Computed values

strontium nitrate (space group Pa3̄)
functional: HSE06+D3
remark: of the electrons alone, at long wavelengths
refractive index: 1.55
birefringence: 0.000
experiment: refractive index 1.5665 (cubic, at 589 nm)

lithium azide (space group C2/m)
functional: rVV10
elastic constant C33: 150 GPa
elastic constant C44: 2.1 GPa
elastic constant C66: 21.1 GPa

rock-salt HfC (space group Fm-3m)
functional: r2SCAN+D4
bulk modulus: 248 GPa
experiment: bulk modulus 241 GPa (298 K)

KSb (space group P21/c)
functional: r2SCAN0
formation energy: -0.62 eV per atom
experiment: formation enthalpy -83 kJ/mol (298 K, thermochemical tables)

chromium(III) sulphate (space group R3̄)
functional: HSEsol
remark: in its own antiferromagnetic order
net magnetic moment: 0.00 μB per atom

BiVO2(SeO3)2 (space group P21/c)
functional: r2SCAN+rVV10
cohesive energy: 4.45 eV per atom

PrFe4P12 (space group Im-3)
functional: OFR2
remark: 4f moments left out
spin moment of Fe: 0.00 μB

CeS (space group Fm-3m)
functional: DFT-PBEsol
elastic constant C33: 269 GPa
elastic constant C44: 29.5 GPa
elastic constant C66: 29.5 GPa

Mg₃SrSiN₄ (space group I4₁/a), on the r2SCAN structure
functional: r2SCAN0
calculated least direct gap: 5.19 eV

Co3O4 (space group Fd-3m)
functional: PBE+D3
remark: D3 may have made this false
elastic constant C33: 309 GPa
elastic constant C44: 90.9 GPa
elastic constant C66: 90.9 GPa

AlB2-type magnesium diboride
functional: revTPSS
isotropic shear modulus: 125 GPa
isotropic Young's modulus: 294 GPa
isotropic Poisson's ratio: 0.175
elastic constant C11: 432 GPa
elastic constant C12: 57.6 GPa
elastic constant C13: 37.9 GPa
experiment: shear modulus 115.3 GPa (ceramic, resonant ultrasound spectroscopy), Young's modulus 272.5 GPa (ceramic, resonant ultrasound spectroscopy), Poisson's ratio 0.181 (ceramic, resonant ultrasound spectroscopy)

yttrium tritelluride (space group Cmcm)
functional: RPBE
remark: it relaxed far from the starting structure
formation energy: -0.90 eV per atom